Simulation summary

In2GaAlO6 (P-6m2) (uniaxially strained by +2% along [0001]) was studied in DFT-PBE, where its mean transverse strain equals -0.555 %. SnZn2SeTe2 (P-3m1) was studied in TPSS (remark: doubtful: it includes the strain energy of another functional's geometry), where its formation energy equals -0.3 eV per atom. Within PET-OMAD-S (machine-learned potential), wurtzite GaN (P63mc) (+1% biaxial strain in the (0001) plane, other dimensions held) is found to have an energy relative to the unstrained cell of 3.175 meV/atom and a mean in-plane stress, positive in tension of 4.335 GPa. Hg2PCl (P3m1) was studied in DFT (LDA), where its density of states within about 0.2 eV of the Fermi level equals 0.153 states/eV per atom. A sheet of In3GaSe4 was studied in HSE06@PBE, where its electron affinity equals 3.9 eV. Within PBE+D3(BJ), PbSn9 (C2) (at 1 gigapascals) is found to have a volume of 28 Å³ per atom. HfVSiGe (Pmm2) was studied in BLYP, where its density of states within about 0.2 eV of the Fermi level equals 0.833 states/eV per atom. BaPd2PAs (P4mm) was studied in SevenNet-l3i5 (machine-learned potential), where its formation energy equals -0.8 eV per atom. Within r²SCAN0, Ge5Si11 (Pm) ((010) plane strained biaxially by +2%) is found to have a calculated band gap of 1.5 eV. Within DFT-PBEsol, ScGaAl2N4 (P-42m) (-0.8% biaxial strain in the (001) plane) is found to have an energy relative to the unstrained cell of 0.993 meV/atom and a mean in-plane stress, positive in tension of -1.655 GPa. Within GFN1-xTB (tight binding), Ge7Sn (P3m1) (remark: without LO-TO splitting) is found to have a highest zone-center phonon frequency of 252 cm⁻¹. Experimentally, Ge0.875Sn0.125 (alloy, diamond cubic, biaxially strained, Fd-3m) has a highest zone-centre phonon of 295 cm⁻¹ (film, 125 K, Raman spectroscopy). Within DFT-r2SCAN, SnGe (Pmma) is found to have a bulk modulus of 54 GPa. Within DFT-PBE, Mn4As2P (Cmcm) is found to have a volume of 14 Å³ per atom. W3SnS7Se (P3m1) was studied in DFT (LDA), where its density of states within about 0.4 eV of the Fermi level equals 0.092 states/eV per atom. Within PET-MAD-S 1.6 (machine-learned potential), Chevrel-phase LiMo6Se8 ((0001) plane strained biaxially by -4.5%) is found to have a volume of 20 Å³ per atom. Within DFT-PBE, GaAlAsSb (R3m) ((0001) plane strained biaxially by +2%) (remark: doubtful: the k-mesh, or the interpolation on it, may be too coarse; without LO-TO splitting) is found to have a highest zone-center phonon frequency of 333 cm⁻¹. Ba3RuMnO7 (I4mm) was studied in PBE+U, where its formation energy equals -2.5 eV per atom. Within DFT-PBE, a sheet of V2O2ClBr is found to have a net magnetic moment of 0.7 μB per atom. Within PBE+D3(BJ), Al2B2N3P (P3m1) is found to have a formation energy of -0.4 eV per atom. Within DFT-PBEsol, CaGa2HfO6 (R-3) (at 3 GPa) is found to have a calculated smallest direct gap of 3.956 eV. Within rev-vdW-DF2, NbWSe4 (P-3m1) is found to have a formation energy of -0.7 eV per atom. Sn2GeSi3P8 (Pm) was studied in DFT-PBEsol, where its mean distance from the P site to its first shell of neighbours equals 2.311 Å. Within BLYP, tetragonal perovskite SrZrO3 (+1.6% strain along [001], no Poisson relaxation) (remark: doubtful) is found to have a hole mass (harmonic mean over directions) of 2.507 m_e. 1T-NbTe2 (P-3m1) ((0001) plane strained biaxially by +3%) was studied in PBE+D3(BJ), where its strain normal to the (0001) plane equals -2.000 %. CsCl-type ZrRu was studied in DFT (LDA), where its density of states within about 0.2 eV of the Fermi level equals 0.310 states/eV per atom and its mean Fermi velocity equals 6.507 10⁵ m/s. Within DFT-PBEsol, AgCuMn2Sb2 (P-4m2) is found to have a volume of 18 Å³ per atom. InGa2P2As (Imm2) was studied in DFT-PBE, where its volume equals 24 Å³ per atom. Within GW (G0W0@PBE), tetragonal ZrO2 (at 4 gigapascals) is found to have a calculated band gap of 5.5 eV. When ZrO2 (tetragonal, P42/nmc) at ambient pressure is measured, the band gap is 5.8 eV. Within PBE+D3, α-NaAlO2 (R-3m) (under biaxial strain of +2.4% in the (0001) plane, other dimensions fixed) is found to have a mean electron effective mass of 0.37 electron masses. K3Li3Bi2 (P-6m2) was studied in DFT-r2SCAN, where its formation energy equals -0.4 eV per atom. Within DFT-PBEsol, LaSc2BiO6 (R3) is found to have a lowest optical phonon at the zone centre (negative if imaginary) of 95.15 cm⁻¹. Within PET-MAD-S 1.6+D3(BJ) (machine-learned potential), WMoSe3Te (P3m1) ((0001) plane strained biaxially by -1%) is found to have an energy relative to the unstrained cell of 2.447 meV/atom and a mean in-plane stress, positive in tension of -1.859 GPa.